Computed values

[hybrid DFT (HSE06)] Ca₂GeAs₂ (space group Cmc2₁): calculated direct band gap = 0.91 eV, calculated band gap in the presence of spin-orbit coupling = 0.52 eV
[hybrid DFT (HSE06)] alpha-cesium antimony chloride (space group P3̄m1): calculated direct band gap = 2.99 eV, calculated band gap in the presence of spin-orbit coupling = 2.63 eV, calculated SOC-corrected minimum direct gap = 2.80 eV; vs experiment: optical gap = 2.86 eV (295 K, UV-vis absorption); Cs3Sb2Cl9 (orthorhombic beta phase, Pnma): optical gap = 2.98 eV (UV-vis diffuse reflectance)
[hybrid DFT (HSE06)] iron telluride (space group Cmme): calculated direct band gap = 1.12 eV, calculated band gap in the presence of spin-orbit coupling = 1.11 eV
[hybrid DFT (HSE06)] TeAt₃ (space group C2/m): calculated direct band gap = 1.70 eV, calculated band gap in the presence of spin-orbit coupling = 1.07 eV, calculated SOC-corrected minimum direct gap = 1.27 eV